PBE+U predicts that the erbium manganese fluoride ErMn2F8 [I-42m] has a mean atomic volume of 12.8 Å^3/atom.
GGA-PBE gives ordered Cd0.5Zn0.5S [P-4m2] (at 4.5 gigapascals) a mean atomic volume of 21.5 Å^3/atom.
r2SCAN meta-GGA gives lutetium disilicide [P6/mmm] a mean atomic volume of 18.0 Å^3/atom. In experiments on it, the volume is 16.44 Å³/atom (diffraction).
GGA-PBE gives HfZr3O8 [C2/m] a mean atomic volume of 12.9 Å^3/atom.
MEAM (force field) predicts that wurtzite AlN [P63mc] (-0.75% biaxial strain in the (0001) plane) has a mean atomic volume of 10.4 Å^3/atom. In experiments on unstrained AlN (P63mc), the volume is 10.43 Å³/atom (diffraction).
WC gives CuLi4AsF3 [P6/mmm] (at 4.5 gigapascals) a mean atomic volume of 11.4 Å^3/atom.
PBE+U predicts that the molybdenum manganese indium oxide Mo4Mn2InO17 [P-3m1] has a mean atomic volume of 15.8 Å^3/atom.
PET-OMat-S (machine-learned potential) gives Pt2PdTiSi3Ge [Pm] (ε_[001] = -2.25%, uniaxial) a mean atomic volume of 15.8 Å^3/atom.
r2SCAN meta-GGA predicts that the zirconium niobium aluminum carbide ZrNb3Al2C2 [P3m1] (at 1.5 gigapascals) has a mean atomic volume of 15.0 Å^3/atom.
GFN1-xTB (tight binding) gives NbSi4C5 [Imm2] (at 4 gigapascals) a mean atomic volume of 11.5 Å^3/atom.
DFT-LDA predicts that Cd3Sb2 [Pn-3m] has a mean atomic volume of 29.6 Å^3/atom.
GGA-PBE predicts that the palladium gold tin antimonide PdAuSn4Sb4 [C222] (ε_[010] = +1.2%, uniaxial) has a mean atomic volume of 26.7 Å^3/atom.